Computed values

When MgCO3 (R-3c) at ambient pressure is measured, the volume is 9.30 Å³/atom (diffraction).
Q: What does PET-MAD-S 1.6 (machine-learned potential) give for calcite-type MgCO3 (at 9 GPa)?
A: The volume is 8.7 A^3/atom.

As measured, Li3P (P63/mmc) has a volume of 14.63 Å³/atom (167 K, diffraction).
Task: estimate the PBEsol+D3 result for hexagonal Li3P.
Answer: volume 14.0 A^3/atom